Computed values

PBE run on rutile TiO2 (space group P42/mnm), -3% biaxial strain in the (001) plane finished: atomic volume = 10.3 Å³ per atom [experiment: unstrained TiO2 (P42/mnm): volume 10.40 Å³/atom (diffraction)]
PET-MAD-S 1.6 (machine-learned potential) run on trigonal LiCuHBr (space group P3m1) finished: atomic volume = 15.0 Å³ per atom
LAK run on tetragonal HfNbN2 (space group P4/mmm) finished: theoretical bandgap = 0.00 eV
revTPSS run on cubic Zn2Ge (space group Fm-3m) finished: formation energy = 0.12 eV atom⁻¹
PBE run on YAlO3 (space group Imma), -0.75% uniaxial strain along [001] finished: atomic volume = 10.3 Å³ per atom [experiment: unstrained YAlO3 (P63/mmc): volume 12.34 Å³/atom (diffraction)]
RPBE run on hexagonal NaLiS2 (space group P63/mmc), +1.5% biaxial strain in the (0001) plane finished: atomic volume = 21.5 Å³ per atom
HSE06 run on Bi3In2GaSe6Te3, 2D sheet (remark: doubtful) finished: ionization energy = 5.36 eV
PBE run on zinc blende InSb (space group F-43m) finished: bulk elastic modulus = 37 GPa [experiment: bulk modulus 45.6 GPa (zincblende, ultrasonic)]